Calculated properties

crystal & space group & theory & K$_{0}$ [GPa] & experiment \\
\hline
cubic Al$_{4}$AsP$_{3}$ & P$\bar{4}$3m, #215 & PBE+D3(BJ) & 83 & - \\
orthorhombic Ga$_{2}$AlP$_{3}$ & Imm2, #44 & GGA-PBEsol & 86 & - \\
NiAs-type aluminium arsenide & - & MACE-MPA-0 (machine-learned potential) & 81 & bulk modulus 73 GPa (NiAs type, high-pressure phase, extrapolated to zero pressure, EDXD) \\
orthorhombic GeZrO$_{4}$ & Cmmm, #65 & rigid-ion Morse (force field) & 275 & GeZrO4 (I41/a): bulk modulus 238 GPa (high-pressure angle-dispersive powder X-ray diffraction) \\
trigonal In$_{2}$GaAl$_{3}$N$_{6}$ & P3m1, #156 & PET-OMat-S (machine-learned potential) & 157 & - \\
rhombohedral Hg$_{5}$S$_{4}$Se & R3m, #160 & PET-MAD-S 1.6 (machine-learned potential) & 52 & - \\
tetragonal NaLaSbI & P4/mmm, #123 & PBE+D3 & 39 & - \\
hexagonal PtAg & P6$_{3}$/mmc, #194 & EAM (force field) & 183 & - \\